First-principles data

trigonal Ag₃KS₂ (P3̄m1) | r2SCAN | cell volume per atom 27.4 Å³ per atom
rhombohedral Ti₂NaCl₆ (R3) | r²SCAN+U+rVV10 | cell volume per atom 23.0 Å³ per atom
monoclinic FeBaGe₂O₆ (C2/c) | r²SCAN+U | cell volume per atom 13.7 Å³ per atom
rhombohedral Cu₂Li₁₀BN₅ (R3̄m) | r2SCAN | cell volume per atom 10.0 Å³ per atom
Pr3Pt3Bi4 (I-43d) | r2SCAN | cell volume per atom 26.3 Å³ per atom
orthorhombic Sc₂Cl₃ (scandium sesquichloride) (Pbam) | r2SCAN | cell volume per atom 27.8 Å³ per atom
tetragonal PdNiRb₂F₆ (P4/mmm) | HSE06 | cell volume per atom 15.0 Å³ per atom
BaMn2O8 (Fddd), no spin | r²SCAN+U | cell volume per atom 16.7 Å³ per atom
rhombohedral Y₂GdAs₂ (R3̄m) | r2SCAN | cell volume per atom 28.2 Å³ per atom
orthorhombic TcEuB₄ (Cmmm) | r2SCAN | cell volume per atom 10.6 Å³ per atom
orthorhombic LiOH·H₂O (Pmc2₁) | r²SCAN+rVV10 | cell volume per atom 7.4 Å³ per atom [experimental value: LiH3O2 (C2/m): volume 7.59 Å³/atom (diffraction)]
LiFe2F6 (P3) | r²SCAN+U | cell volume per atom 11.4 Å³ per atom [experimental value: LiFe2F6 (P42nm): volume 11.34 Å³/atom (diffraction)]
CuAlCl4 (P-42c) | r²SCAN+rVV10 | cell volume per atom 23.4 Å³ per atom [experimental value: CuAlCl4 (Pna21): volume 25.06 Å³/atom (293 K, diffraction)]
YbCuP (P-62m) | r2SCAN | cell volume per atom 16.7 Å³ per atom
monoclinic Hg₂Ge₃S₇ (P2) | r2SCAN | cell volume per atom 26.4 Å³ per atom
monoclinic Ga₂Mn₃O₈ (C2/m) | r2SCAN | cell volume per atom 11.3 Å³ per atom